DFT results

Formula, Symmetry, Case, Theory, Remark, Result, expt.
2H-SnS2, -, "platinum replacing tin (PtSn), site fraction 1/9", TPSSh, -, calculated maximum gap around the Fermi energy 2.256 eV; calculated ε(lowest unoccupied) − ε(highest occupied) 2.256 eV, "undoped SnS2 (P-3m1): band gap 2.28 eV (single crystal, XPS and inverse photoemission)"
GaRbBr6, P1, "chlorine replacing bromine (ClBr) (site 1 of 6), x_Cl = 2.78%", r2SCAN, -, calculated maximum gap around the Fermi energy 2.499 eV; calculated ε(lowest unoccupied) − ε(highest occupied) 2.499 eV, -
ZrCuNaTe3, Pnma, -, r²SCANh, -, calculated maximum gap around the Fermi energy 0.703 eV; calculated ε(lowest unoccupied) − ε(highest occupied) 0.703 eV, -
CdBa2H6, I4/mmm, "neutral cadmium on the barium site (CdBa), 36-atom host supercell", HSE06, -, calculated maximum gap around the Fermi energy 2.078 eV; calculated ε(lowest unoccupied) − ε(highest occupied) 2.078 eV, -
Cs2As3, Fmmm, "tin replacing arsenic (SnAs) (site 2 of 2), site fraction 1/18", HSE06, -, calculated maximum gap around the Fermi energy 0.415 eV; calculated ε(lowest unoccupied) − ε(highest occupied) 0.415 eV; total magnetic moment per cell 1 μ_B; max. atomic spin moment ms 0.163 μ_B, -
Ga2InTeSe2, P3m1, "bismuth replacing tellurium (BiTe) (site 2 of 2), site fraction 1/8", HSE06+D3(BJ), "doubtful: a missing or small moment may come from starting with too little spin, or none", calculated maximum gap around the Fermi energy 0.471 eV; calculated ε(lowest unoccupied) − ε(highest occupied) 0.000 eV; total magnetic moment per cell 0.000 μ_B; max. atomic spin moment ms 0.000 μ_B, -
CdAs2, I4122, "palladium replacing arsenic (PdAs), x_Pd = 6.25%", HLE17, -, calculated maximum gap around the Fermi energy 0.576 eV; calculated ε(lowest unoccupied) − ε(highest occupied) 0.000 eV, "undoped CdAs2 (I4122): band gap 1.0 eV (approximate value, crystalline)"
ferroelectric TaLiO3, -, "calcium replacing lithium (CaLi), site fraction 1/8", DD-r²SCANH, "doubtful: the k-mesh, or the interpolation on it, may be too coarse", calculated maximum gap around the Fermi energy 4.732 eV; total magnetic moment per cell 1 μ_B; max. atomic spin moment ms 0.185 μ_B, "undoped TaLiO3 (R3c): band gap 4.8 eV (powder, UV-vis diffuse reflectance)"
NaBiZr2O6, R3, -, DD-PBE0, -, calculated maximum gap around the Fermi energy 5.002 eV; calculated ε(lowest unoccupied) − ε(highest occupied) 5.002 eV, -
GeS2, I-42d, "Te substituting for S, 3.12% Te", LDA, doubtful: it relaxed to a cell whose proportions differ from the given one's by over 8%, calculated maximum gap around the Fermi energy 1.591 eV; calculated ε(lowest unoccupied) − ε(highest occupied) 1.591 eV, undoped GeS2 (phase not stated): band gap 3.4 eV
hexagonal LiO, -, "arsenic replacing oxygen (AsO), x_As = 2.78%", HSE06, doubtful, calculated maximum gap around the Fermi energy 1.305 eV, "undoped LiO (P63/mmc): optical gap 3.0 eV (powder, 295 K, UV/Vis diffuse reflectance)"
RhCdF6, R-3, "neutral interstitial rhodium (Rh_i), 32-atom host supercell", r²SCAN+rVV10, -, calculated maximum gap around the Fermi energy 1.634 eV; calculated ε(lowest unoccupied) − ε(highest occupied) 0.076 eV, -
ZnLi2GeS4, Pc, -, DSH, -, calculated maximum gap around the Fermi energy 4.748 eV; calculated ε(lowest unoccupied) − ε(highest occupied) 4.748 eV, "band gap 3.49 eV (β, monoclinic)"
cubic ZrBaO3, Pm-3m, "phosphorus replacing oxygen (PO), x_P = 8.33%", r2SCAN, -, calculated maximum gap around the Fermi energy 2.322 eV; calculated ε(lowest unoccupied) − ε(highest occupied) 0.000 eV, "undoped ZrBaO3 (cubic perovskite, Pm-3m): band gap 5.3 eV"
TlIO4, I41/a, -, RS-DDH+SOC, -, calculated maximum gap around the Fermi energy 3.864 eV; calculated ε(lowest unoccupied) − ε(highest occupied) 3.864 eV, -
Au2KRbS2, Amm2, "arsenic replacing sulfur (AsS) (6-fold site), site fraction 1/8", HSE06, -, calculated maximum gap around the Fermi energy 1.455 eV; calculated ε(lowest unoccupied) − ε(highest occupied) 1.208 eV; total magnetic moment per cell 1 μ_B; max. atomic spin moment ms 0.354 μ_B, -
MgCdZn2Se4, Cm, "P substituting for Se (next to 1 Cd, 1 Mg and 2 Zn), 1 in 16", HSE06, "doubtful: a missing or small moment may come from starting with too little spin, or none", calculated maximum gap around the Fermi energy 2.140 eV; calculated ε(lowest unoccupied) − ε(highest occupied) 0.000 eV, -
InMgCl3, Pm-3m, "neutral magnesium on the indium site (MgIn), 40-atom host supercell", M06-2X, doubtful: the cell's symmetry or starting geometry may have kept it from a lower structure, calculated maximum gap around the Fermi energy 4.203 eV; calculated ε(lowest unoccupied) − ε(highest occupied) 4.203 eV; total magnetic moment per cell 1 μ_B; max. atomic spin moment ms 0.261 μ_B, -
CuInTe2, I-42d, "Mo substituting for Cu, 1 in 8", HSE06, -, calculated maximum gap around the Fermi energy 0.414 eV; calculated ε(lowest unoccupied) − ε(highest occupied) 0.000 eV, undoped CuInTe2 (I-42d): band gap 1.06 eV
Ta4CaO11, P6322, "hafnium replacing tantalum (HfTa) (site 2 of 2), site fraction 1/8", r²SCAN0, doubtful, calculated maximum gap around the Fermi energy 3.046 eV, undoped Ta4CaO11 (P6322): band gap 4.5 eV (optical transmission)
ordered Si0.5Ge0.25Sn0.25, P3m1, -, HSE03, -, calculated maximum gap around the Fermi energy 0.254 eV; calculated ε(lowest unoccupied) − ε(highest occupied) 0.254 eV, -
LiCsTeCl6, P312, -, LDA, -, calculated maximum gap around the Fermi energy 3.049 eV; calculated ε(lowest unoccupied) − ε(highest occupied) 3.049 eV, -
ordered Sc0.2In0.8N, Cm, -, HSE06, -, calculated maximum gap around the Fermi energy 1.419 eV; calculated ε(lowest unoccupied) − ε(highest occupied) 1.419 eV, -
defect chalcopyrite Ga2CoS4, -, "indium replacing cobalt (InCo), x_In = 20%", HSE06, "doubtful: the run may have ended in a false, metastable or unconverged electronic or spin state", calculated maximum gap around the Fermi energy 2.111 eV; calculated ε(lowest unoccupied) − ε(highest occupied) 0.625 eV; max. atomic spin moment ms 2.401 μ_B, -
Ca2BaP2, P-3m1, "neutral vacancy on the phosphorus sublattice (VP), 45-atom host supercell", PBEsol, -, calculated maximum gap around the Fermi energy 0.780 eV; calculated ε(lowest unoccupied) − ε(highest occupied) 0.000 eV, -
Cu3CsO2, P-3m1, -, RS-DDH, -, calculated maximum gap around the Fermi energy 3.408 eV; calculated ε(lowest unoccupied) − ε(highest occupied) 3.408 eV, -
ordered Ga0.25Al0.75As, I-42m, "neutral vacancy on the arsenic sublattice (VAs), 32-atom host supercell", HSE06, "doubtful: the moment doesn't fit the electron count, so bands are partly filled on this k-mesh", calculated maximum gap around the Fermi energy 0.913 eV; calculated ε(lowest unoccupied) − ε(highest occupied) 0.000 eV; total magnetic moment per cell 0.501 μ_B; max. atomic spin moment ms 0.047 μ_B, "undoped Ga0.25Al0.75As (alloy, F-43m): band gap 2.0 eV (300 K, indirect, Schottky barrier photoresponse)"
Na2SiTeO6, R3, "fluorine replacing oxygen (FO) (4-fold site), site fraction 1/24", r²SCAN+rVV10, -, calculated maximum gap around the Fermi energy 1.878 eV; calculated ε(lowest unoccupied) − ε(highest occupied) 0.852 eV, -
ordered MoS0.5Se1.5, Pmm2, -, GW (G₀W₀@r²SCAN), -, calculated maximum gap around the Fermi energy 1.214 eV; calculated ε(lowest unoccupied) − ε(highest occupied) 1.214 eV, -
Ta2O5, Cmmm, -, HSEsol, -, calculated maximum gap around the Fermi energy 3.605 eV; calculated ε(lowest unoccupied) − ε(highest occupied) 3.605 eV, Ta2O5 (phase not stated): band gap 4.2 eV (300 K)
anatase TiO2, -, -, GW (G₀W₀@HSE06), -, calculated maximum gap around the Fermi energy 4.044 eV; calculated ε(lowest unoccupied) − ε(highest occupied) 4.044 eV, band gap 3.2 eV (anatase)
CdZn2Te3, C2221, "neutral Cd-on-Zn antisite (site 1 of 2), 24-atom cell", r2SCAN, -, calculated maximum gap around the Fermi energy 1.505 eV; calculated ε(lowest unoccupied) − ε(highest occupied) 1.505 eV, -